Hf2Nb2C3As [P6_3/mmc] by PBEsol => bulk modulus 239 GPa
α-boron oxide [P3_121] by HSEsol => calculated Eg^dir 8.71 eV, volumetric mass density 2.58 g/cm^3, energy relative to the most stable decomposition products 40 meV per atom [experiment: density = 2.56 g/cm³ (B2O3-I (hexagonal))]
Ba4Cu3Te3 [P-3m1] by r2SCAN => net magnetization 0.00 μB/atom
LaPd5 [P6/mmm], neutral vacant Pd site (Va(Pd)) by r²SCAN with the RPA's correction => V_Pd formation energy (RPA-corrected) 1.08 eV
La11Se12S4 [P-4] by PBEsol => modulus of elasticity in shear 35 GPa, E 89 GPa
CaAc2ZrTe6 [P2_1/c] by r²SCAN+rVV10 => net magnetization 0.00 μB/atom
GaGeAsO6 [P312] by r²SCAN+rVV10 => modulus of elasticity in shear 122 GPa, E 309 GPa
Li2CaMgAl2N4 [P2_1] by r2SCAN => bulk modulus 110 GPa
Mg8Hg7RuSe8S7Cl [Cm] by r²SCAN+rVV10 => volume per atom 25.6 A^3/atom
CaHf2N3 [Immm] by r2SCAN => volume per atom 14.0 A^3/atom
Ir8Ge7B [Pm] by r2SCAN => volumetric mass density 14.34 g/cm^3, energy relative to the most stable decomposition products 97 meV per atom, energy of cohesion 5.88 eV atom⁻¹, DOS at the Fermi level 0.28 per eV per atom
TiAl2Ge [I4/mmm] by r2SCAN => volumetric mass density 4.67 g/cm^3, energy relative to the most stable decomposition products 25 meV per atom, energy of cohesion 4.32 eV atom⁻¹, DOS at the Fermi level 0.44 per eV per atom
Rb2InGaTe4 [I-42m] by r²SCAN+rVV10 => modulus of elasticity in shear 13 GPa, E 33 GPa
CdZnGeSiN4 [I-4] by r²SCAN+U, scaled to measurement => photoluminescence (PL) emission energy of divalent manganese from r2SCAN with a Hubbard U correction 1.97 eV
RaAg2GeS4 [P3121] by r²SCAN+rVV10 => volume per atom 24.7 A^3/atom
Cs2Mg2RhSb3O12 [P-4] by PBEsol => bulk modulus 68 GPa
Cs2KLuH6 [Fm-3m] by an estimate of Ce³⁺'s light (r²SCAN+U ΔSCF and a learned potential's force constants) => predicted Stokes shift ΔS of the Ce³⁺ activator 0.24 eV, estimated FWHM of each of the two Ce³⁺ emission bands at 300 K 312 meV
Zn8GaGe7N16 [P1], compare: mixture by BEEF-vdW against the same mixture relaxed again => BEEF-vdW energy relative to the mixture of competing phases 38 meV per atom
Cu6As(11-21) slab [P6_3/m] by r2SCAN => E_surf 1.02 J/m^2
Ba5AcZn2Ta4O18 [P2/m] by r2SCAN => volumetric mass density 8.31 g/cm^3, energy of cohesion 6.42 eV atom⁻¹, DOS at the Fermi level 0.294 per eV per atom
Mg13Ni4VO18 [C2] by r²SCAN+U => modulus of elasticity in shear 127 GPa, E 308 GPa
Pd3Pt3SiBi2 [P-62m] by LDA => modulus of elasticity in shear 10 GPa, E 30 GPa
Ca2AlNbO6 [P2_1/c] by HSE06 => calculated E_gap 5.10 eV
PbCdI4 [P21/c], (010) surface by r²SCAN+rVV10 => E_surf 0.15 J/m^2